Computed values

Crystal, Space group, System, Functional, Remark, Result, expt.
C15 CaNi2, Fd-3m, "Sr substituting for Ca, 1 in 8", GGA-PBEsol, -, mean density of states in a window of roughly ±0.4 eV centred on EF 0.791 states/eV per atom, -
TaMoN2, "P3m1, no. 156", "substitutional C on the N site (site 4 of 4), dopant: C, 25%", r²SCAN, -, unit-cell parameter a 2.923 Å; c-axis lattice parameter 11.47 Å; mean dopant–neighbour distance over the 6 closest atoms 2.222 Å; ΔV_atom/V_atom 1.846 %, -
rutile-type zirconia, "P42/mnm, no. 136", "(001) facet, thickness t = 8.1 Å", HSE, -, electron affinity 1.6 eV, ZrO2 (phase not stated): electron affinity = 2.5 eV
MoSi2-type Ti2Pd, I4/mmm, "(110) surface, 8.8 Å film", GGA-PBE, -, electron work function 4.0 eV, -
Mo3S4Se2, "Cm, no. 8", -, MACE-MPA-0+D3(BJ) (machine-learned potential), -, E_f -0.9 eV per atom, -
TiNbB2, Amm2, -, MACE-MPA-0 (machine-learned potential), -, volume 11 A^3/atom, -
SnPtSe4, "C2/m, no. 12", "2D sheet, thickness of 2 layers", PBE+D3(BJ), -, ionisation energy 5.3 eV, -
Ba2ZrNbO6, Fm-3m, "neutral Ba vacancy, 30-atom cell", GGA-PBE, -, mean density of states in a window of roughly ±0.4 eV centred on EF 0.136 states/eV per atom, -
Hf2Nb2C2PN, "I4/mmm, no. 139", "substitutional B on the N site, 1 of 4 replaced", GGA-PBEsol, -, mean density of states in a window of roughly ±0.4 eV centred on EF 0.365 states/eV per atom, -
Ta2WMoS8, Pmm2, -, r²SCAN, -, mean density of states in a window of roughly ±0.4 eV centred on EF 0.373 states/eV per atom, -
Ba3In2O5F2, I4/mmm, "Cd substituting for In, 1 in 4", GGA-PBEsol, -, energy of substitution 2.6 eV, -
rock-salt indium nitride, "Fm-3m, no. 225", "(110) facet, thickness t = 11.5 Å", GGA-PBE, -, mean density of states in a window of roughly ±0.2 eV centred on EF 0.195 states/eV per atom, -
AgPtCu, "P3m1, no. 156", "substitutional Au on the Pt site, dopant: Au, 11.1%", LDA, -, mean density of states in a window of roughly ±0.4 eV centred on EF 0.385 states/eV per atom, -
SnGeO4, "Cmmm, no. 65", "neutral antisite Ge on the Sn sublattice, vs. pure elements, 24 atoms/cell", SevenNet-l3i5 (machine-learned potential), -, energy of formation 0.2 eV, -
ZrTa6C7, "C2/m, no. 12", "substitutional N on the C site (site 4 of 4), 1 of 21 replaced", SevenNet-l3i5 (machine-learned potential), -, energy of substitution -1.3 eV, -
V2CSi, "R-3m, no. 166", "(11-20) facet, thickness t = 8.6 Å", r²SCAN, -, E_surf 2.3 J m-2, -
MgZnSSe, P3m1, "(11-20) surface, 8.1 Å film", GGA-PBE, -, E_surf 0.3 J m-2, -
NaTh3, "Pm-3m, no. 221", -, r²SCAN, doubtful, mean Fermi speed 3.659 10⁵ m/s, -
Ga6AlAs7, "Cm, no. 8", "neutral As vacancy (site 6 of 7), vs. pure elements, 42 atoms/cell", SevenNet-l3i5+D3(BJ) (machine-learned potential), -, energy of formation 2.6 eV, -
α-cobalt, "P63/mmc, no. 194", -, EAM (force field), -, volume 11 A^3/atom, volume = 11.07 Å³/atom (diffraction)
ScInN2, "P4/mmm, no. 123", "(110) facet, thickness t = 11.5 Å", r2SCAN+D3(BJ)-ATM, -, E_surf 1.3 J m-2, -
Hf3ZrO8, Pmm2, "neutral Hf vacancy (site 1 of 2), 24-atom cell", GGA-PBEsol, doubtful, net spin magnetisation per cell 4 Bohr magnetons, -
AlSi5Ge6, "P3m1, no. 156", short dopant–dopant distance, PET-OMAD-S (machine-learned potential), -, pair association energy (negative favors association) 0.584 eV, -
CoCu3, "Cmcm, no. 63", "(001) facet, thickness t = 5.3 Å", r²SCAN, -, calculated energy gap 0.0 eV, -